Computed values

Pb3GeSSe2Te, 2D sheet, uniaxial strain of -0.75% parallel to the shortest primitive vector by DFT (PBE) (remark: doubtful) -> hole eff. mass (directional harmonic avg.) 0.338 m_e
monoclinic Ga2O3, ε_biax = +2.4% in the (001) plane by optB88-vdW -> E_strain 12.00 meV/atom, mean in-plane normal stress in the tension-positive convention 7.570 GPa
CSiO4 (F-43m) by PBE+U -> volume 13.8 A^3/atom
CuBiSbCl (P3m1), on the lattice of CuBiAsCl by DFT (LDA) -> calculated bandgap energy 0.00 eV
PbTiCSn (Pmm2), at 3 GPa by PBE+D3(BJ) -> density of states within about 0.2 eV of the Fermi energy 0.561 states/eV per atom
tetragonal Cu2CN2 (I4/mmm, No. 139), ε_biax = -0.75% in the (100) plane by B3LYP -> calculated lowest direct bandgap 3.325 eV
cubic Li2NiIn (F-43m, No. 216), ε_biax = -1.2% in the (111) plane by DFT (LDA) -> density of states within about 0.2 eV of the Fermi energy 0.440 states/eV per atom, mean Fermi speed 7.058 10⁵ m/s, E_strain 1.934 meV/atom, mean in-plane normal stress in the tension-positive convention -1.974 GPa
hexagonal TaBaSe2 (P-6m2, No. 187) by DFT (LDA) -> density of states within about 0.2 eV of the Fermi energy 0.499 states/eV per atom, mean Fermi speed 4.696 10⁵ m/s
hexagonal close-packed Zn by DFT (r2SCAN) -> volume 14.6 A^3/atom; vs experiment: volume = 15.21 Å³/atom (diffraction)
tetragonal W2CrAlN2 (P4mm, No. 99), ε_biax = -1.5% in the (001) plane by DFT (PBE) -> density of states within about 0.2 eV of the Fermi energy 0.616 states/eV per atom, E_strain 7.339 meV/atom, mean in-plane normal stress in the tension-positive convention -6.635 GPa
monoclinic CdCoPO5 (C2, No. 5) by DFT (r2SCAN) -> maximum local spin moment 2.920 μB
cubic Fe3Co (Pm-3m, No. 221), in the Fe3Pt lattice by LAK -> density of states within about 0.2 eV of the Fermi energy 0.744 states/eV per atom, degree of spin polarisation around EF -65.16 %, maximum local spin moment 3.124 μB
CsRbZrCl6 (F-43m) by DFT (PBEsol) -> formation energy -2.04 eV/atom
hexagonal AlB2 (P6/mmm, No. 191) by CHGNet 0.3.0 (machine-learned potential) (remark: without LO-TO splitting) -> highest-frequency Γ mode without LO–TO splitting 745 cm⁻¹; vs experiment: highest zone-centre phonon = 980 cm⁻¹ (hexagonal AlB2-type, Raman scattering)
wurtzite AlN (P6_3mc, No. 186) by DFT (PBEsol) -> lattice parameter along the a axis 3.115 Å, c 4.989 Å, ρ 3.248 g/cc, average nearest-neighbour interatomic distance 1.893 Å, shortest N nearest-neighbour distance 1.893 Å, distance from N to its farthest first-shell neighbor 1.905 Å; vs experiment: a = 3.111, c = 4.979 Å (wurtzite), density = 3.25 g/cm³ (wurtzite, 300 K)
tetragonal LaYTi2O6 (P4/mmm, No. 123), 6 GPa by MACE-MPA-0 (machine-learned potential) -> volume 11.8 A^3/atom
hexagonal Cd3Al2Ge3C2 (P-6m2, No. 187), 3 GPa by DFT (r2SCAN) -> volume 18.3 A^3/atom
TaSi7C8 (R3m), +2.4% uniaxial strain along [0001], other dimensions held by DFT (PBE) -> E_strain 9.284 meV/atom, longitudinal stress in uniaxial tension (+) or compression (−) 11.17 GPa
rhombohedral RuFe3C4 (R3, No. 146), (11-20) plane strained biaxially by -2.25%, remaining dimensions unchanged by DFT (LDA) -> E_strain 14.58 meV/atom, mean in-plane normal stress in the tension-positive convention -12.98 GPa
trigonal Ga2AlPAs2 (P3m1, No. 156) by MACE-MPA-0 (machine-learned potential) -> lowest zone-centre optic mode frequency (negative when imaginary) 57.83 cm⁻¹
Ba4AlSn3 (Pmm2), +2.4% biaxial strain in the (001) plane by RPBE -> density of states within about 0.2 eV of the Fermi energy 0.441 states/eV per atom, E_strain 8.012 meV/atom, mean in-plane normal stress in the tension-positive convention 1.264 GPa
monoclinic ZnSiO3 (Cm, No. 8) by rigid-ion Morse (force field) -> lowest zone-centre optic mode frequency (negative when imaginary) -153.7 cm⁻¹
beta-H2CdO2, ε_biax = +1% in the (0001) plane by DFT (LDA) -> calculated lowest direct bandgap 1.918 eV
Cu2Co2AsSb (P4mm), +1.5% uniaxial strain along [110], other dimensions held by DFT (PBE) -> net magnetic moment μ 0.10 Bohr magnetons per atom
3R-MoS2 (R3m, No. 160), ε_biax = +0.75% in the (0001) plane by MACE-MPA-0+D3(BJ) (machine-learned potential) -> lowest zone-centre optic mode frequency (negative when imaginary) 286.2 cm⁻¹
monoclinic Hf4CN (P2/c, No. 13), in the Ti4CN lattice by DFT (LDA) -> density of states within about 0.4 eV of the Fermi energy 0.440 states/eV per atom
Ge2In2STe4 (Cm) by DFT (LDA) -> volume 27.0 A^3/atom
trigonal Al3P2As (P3m1, No. 156), uniaxial [0001] strain of -1.5% by GFN1-xTB (tight binding) -> E_strain 1.741 meV/atom, longitudinal stress in uniaxial tension (+) or compression (−) -1.740 GPa
GeSi9 (I-4) by PET-OMat-S (machine-learned potential) -> volume 20.7 A^3/atom
tetragonal ordered Cd0.2Zn0.8Se (I-4m2, No. 119), +1.6% axial strain along [110] at fixed cross-section by DFT (PBE) -> E_strain 1.195 meV/atom, longitudinal stress in uniaxial tension (+) or compression (−) 1.156 GPa
orthorhombic AlB5P6 (Amm2, No. 38), 3 GPa by PBE+D3(BJ) -> lattice parameter along the a axis 6.359 Å, b 3.256 Å, c 17.44 Å, ρ 2.455 g/cc, average nearest-neighbour interatomic distance 1.873 Å, shortest B nearest-neighbour distance 1.776 Å
HfGeO4 (I41/a) by DFT (PBE) -> volume 10.5 A^3/atom; vs experiment: volume = 10.34 Å³/atom (diffraction)